DFT results

## rhombohedral NaCrSe2 [R-3m]
PW91 results
volume: 21 Å³ per atom
expt.: volume 20.50 Å³/atom (300 K, diffraction)

## CdCl2-type NiCl2 [R-3m], -4.5% biaxial strain in the (0001) plane
LDA results
lowest optical phonon at the zone centre (negative if imaginary): 191.4 cm⁻¹

## cinnabar (HgS) [P3221], -3% biaxial strain in the (0001) plane
LDA results
volume: 21 Å³ per atom
expt.: unstrained HgS (P3221): volume 23.55 Å³/atom (diffraction)

## monoclinic ordered Hf0.5Zr0.5Cl4 [P2], +3% biaxial strain in the (001) plane, other dimensions held
rev-vdW-DF2 results
remark: doubtful
hole mass (harmonic mean over directions): 2.335 m_e

## cubic TiAs (titanium arsenide) [Fm-3m]
r2SCAN results
formation energy: -1.0 eV per atom
expt.: TiAs (P63/mmc): formation enthalpy -35.8 kcal/mol (298 K)

## tetragonal AgCuAl6 [P4/mmm]
WC results
density of states within about 0.2 eV of the Fermi level: 0.357 states/eV per atom

## trigonal PtSnWSe6 [P3m1], at 0.5 GPa
rev-vdW-DF2 results
change in volume: -1.447 %

## CuAu-ordered GaAlN2 [P-4m2]
PBE results
density: 4.625 g/cm³
mean distance to the nearest neighbour: 1.923 Å
lattice constant a: 3.168 Å
lattice constant c: 4.462 Å
mean distance from the N site to its 4 nearest neighbours: 1.938 Å

## GaSe, sheet, +3% uniaxial strain in its plane, at right angles to a shortest lattice vector
MACE-MPA-0 (machine-learned potential) results
remark: without LO-TO splitting
highest zone-center phonon frequency: 277 cm⁻¹

## In2Ga5AlN8 [P3m1], -1.6% biaxial strain in the (0001) plane
GFN1-xTB (tight binding) results
energy relative to the unstrained cell: 4.190 meV/atom
mean in-plane stress, positive in tension: -3.104 GPa

## NiAs-type nickel(II) sulfide
LDA results
lowest optical phonon at the zone centre (negative if imaginary): 91.45 cm⁻¹

## orthorhombic NiGaAlO4 [Imma]
PBE+U results
largest spin moment on one atom: 1.810 μB

## cubic PrO2 [Fm-3m]
LDA results
density of states within about 0.2 eV of the Fermi level: 3.583 states/eV per atom
mean Fermi velocity: 0.256 10⁵ m/s

## tetragonal ordered AlP0.5As0.5 [P-4m2]
PBEsol results
elastic constant C33: 117.2 GPa
elastic constant C44: 55.14 GPa
Poisson's ratio (Hill average): 0.273
Vickers hardness (empirical estimate): 6.421 GPa
longitudinal speed of sound in a polycrystal: 6.664 km/s
transverse speed of sound in a polycrystal: 3.725 km/s

## B1 zinc oxide
rigid-ion Morse (force field) results
longitudinal speed of sound in a polycrystal: 6.784 km/s
transverse speed of sound in a polycrystal: 3.912 km/s
elastic Debye temperature: 620.4 K
expt.: ZnO (hexagonal, point group 6mm, P63mc): longitudinal speed of sound 6400 m/s (single crystal, extensional mode); ZnO (wurtzite, P63mc): Debye temperature 416 K (extrapolated to 0 K); ZnO (zincite, P63mc): transverse speed of sound 2.803 km/s (polycrystal, 298 K, 99% dense, ultrasonic interferometry)

## hexagonal WTaSe4 [P-6m2]
LDA results
remark: doubtful: it includes the strain energy of another functional's geometry
formation energy: -0.7 eV per atom

## Ge3Si [P63mc]
PBE results
lowest optical phonon at the zone centre (negative if imaginary): 50.66 cm⁻¹

## rhombohedral Sc2InGaO6 [R3]
PBE results
remark: doubtful
hole mass (harmonic mean over directions): 1.496 m_e

## orthorhombic ordered Si0.5Ge0.5 [Pmma], +3.6% uniaxial strain along [001]
Tersoff (force field) results
lowest optical phonon at the zone centre (negative if imaginary): 183.2 cm⁻¹

## trigonal CrWCN [P3m1]
r2SCAN results
density of states within about 0.2 eV of the Fermi level: 0.514 states/eV per atom
mean Fermi velocity: 3.531 10⁵ m/s

## trigonal CoI2 (cobalt iodide) [P-3m1], at 0.5 GPa
rev-vdW-DF2 results
change in volume: -1.915 %

## tetragonal TiNbO4 [I-4m2], +1.2% biaxial strain in the (001) plane
HSE06 results
theoretical band gap: 0.0 eV

## Ni4GeSi3 [R3]
PET-OMat-S (machine-learned potential) results
elastic constant C44: 24.61 GPa

## cubic La4Pb3 [I-43d]
PBEsol results
formation energy: -0.6 eV per atom
expt.: formation enthalpy -489 kJ/mol, or -0.724 eV per atom (give or take 0.022, at 300 K, by direct isoperibol calorimetry)

## In2B2N3As [Pmm2]
PBE results
volume: 14 Å³ per atom

## trigonal ZrSnS3Se [P3m1], -2.4% biaxial strain in the (0001) plane
HSE06 results
theoretical band gap: 0.8 eV

## trigonal RuNbN2 [P3m1], at 3 GPa
BLYP results
density of states within about 0.2 eV of the Fermi level: 0.401 states/eV per atom
mean Fermi velocity: 5.229 10⁵ m/s

## trigonal InAlNSb [P3m1]
PBE results
volume: 22 Å³ per atom

## ZrZnP [P-62m]
SevenNet-l3i5 (machine-learned potential) results
formation energy: -0.7 eV per atom

## trigonal ScCu2InO4 [P-3m1], +1% biaxial strain in the (0001) plane
r2SCAN results
energy relative to the unstrained cell: 1.778 meV/atom
mean in-plane stress, positive in tension: 2.132 GPa

## tetragonal SnO2 (tin dioxide) [P4_2/mnm], on the lattice of TiO2
PBEsol results
remark: without LO-TO splitting
highest zone-center phonon frequency: 946 cm⁻¹
expt.: unstrained SnO2 (rutile, P42/mnm): highest zone-centre phonon 776 cm⁻¹ (single crystal, B2g, Raman)

## cubic perovskite strontium stannate
PBE results
bulk modulus: 142 GPa